(111)-oriented antifluorite sodium sulfide surface in Fm-3m, 11.3 Å thin film | r²SCAN | electron affinity χ: 1.20 eV
Ga2TeSe in R3m, sheet, 4 layers | PBEsol+D3 (remark: doubtful) | VBM depth below vacuum: 5.42 eV
monoclinic Pb6S5Se in C2/m | PET-OMat-S (machine-learned potential) | bulk modulus K: 49 GPa
MnP-type PtGe in Pnma | GGA-PBEsol (remark: doubtful: it includes the strain energy of another functional's geometry) | ΔH_f: -0.49 eV per atom; vs experiment: formation enthalpy -91 kJ/mol (by direct synthesis calorimetry)
rhombohedral BaHg in R-3m | TPSS | D(E) averaged from about 0.4 eV below to about 0.4 eV above E_F: 0.731 states/eV per atom
rhombohedral AuPd in R-3m, zinc-for-gold substitution (Zn(Au)), 1/16 substitution | LDA | a: 2.798 angstrom | c-axis lattice parameter: 13.52 angstrom | average distance from the dopant site to its 12 nearest neighbors: 2.750 angstrom | change in cell volume per atom: -0.774 %
monoclinic Ge3N8Si2Sn in Pm, antimony-for-silicon substitution (Sb(Si)) (site 1 of 2), 1/4 substitution | rSCAN (remark: doubtful: it includes the strain energy of another functional's geometry) | substitutional energy: 5.24 eV
BaAl2P2 in P63/mmc, (11-20) surface, 4.0 Å film | MACE-MPA-0 (machine-learned potential) | E_surf: 0.46 J m⁻²
monoclinic MoSi6W2 in C2/m, neutral missing silicon atom (V(Si)) (next to 5 Si and 5 W), 27-atom cell, chemical potentials of the pure elements | PET-OMat-S (machine-learned potential) | defect formation energy: 2.29 eV
(10-10)-oriented hexagonal zirconium nitride surface in P63/mmc, 8.2 Å thin film | GGA-PBEsol | workfunction: 3.44 eV; vs experiment: ZrN (Fm-3m): work function 3.9 eV
trigonal MoS2Te2W in P3m1, neutral molybdenum-on-tungsten antisite (Mo(W)), 24-atom cell, chemical potentials of the pure elements | LDA (remark: doubtful: it includes the strain energy of another functional's geometry) | defect formation energy: -0.45 eV
(11-20)-oriented hexagonal N2NbTa surface in P-6m2, 7.3 Å thin film | PET-OMat-S (machine-learned potential) | E_surf: 2.69 J m⁻²
(110)-oriented half-Heusler FeSbTi surface, 10.4 Å thin film | GGA-PBEsol | E_surf: 1.70 J m⁻²
tetragonal Th2Zn in I4/mcm | LDA | D(E) averaged from about 0.4 eV below to about 0.4 eV above E_F: 1.157 states/eV per atom
orthorhombic tungsten carbide in Cmcm | r²SCAN (remark: doubtful: it includes the strain energy of another functional's geometry) | ΔH_f: 0.34 eV per atom; vs experiment: WC (P-6m2): formation enthalpy -38 kJ/mol (298 K)
(010)-oriented monoclinic Al2As5BIn2 surface in Cm, 7.9 Å thin film | PBEsol+D3(BJ) | electron affinity χ: 4.34 eV
(100)-oriented orthorhombic O3PdSr2 surface in Immm, 3.6 Å thin film | r²SCAN | computed energy band gap: 0.76 eV
NbWCN in Pmm2, neutral C-on-N antisite, 32-atom cell, from the pure elements | r2SCAN+SOC (remark: doubtful: it includes the strain energy of another functional's geometry) | defect formation energy: 1.23 eV
(11-20)-oriented rhombohedral PbSeSnTe surface in R3m, 6.6 Å thin film | GGA-PBEsol | computed smallest direct gap: 0.573 eV
(11-20)-oriented hexagonal IrRu surface in P-6m2, 5.4 Å thin film | LDA | workfunction: 4.69 eV
orthorhombic MgO2Zn in Cmmm | GGA-PBEsol | average volume per atom: 12.4 Å^3/atom
rhombohedral PbSrTe2 in R-3m | GGA-PBEsol | computed energy band gap: 1.48 eV
(001)-oriented orthorhombic platinum digermanide surface in Pnnm, 4.4 Å thin film | r²SCAN (remark: doubtful) | D(E) averaged from about 0.2 eV below to about 0.2 eV above E_F: 0.408 states/eV per atom
rhombohedral GeMg2O6Sn in R3, neutral tin-on-magnesium antisite (Sn(Mg)) (site 2 of 2), 40-atom host supercell | revTPSS | computed maximum bandgap in the neighbourhood of the Fermi energy: 2.307 eV | computed energy gap between occupied and unoccupied states: 1.308 eV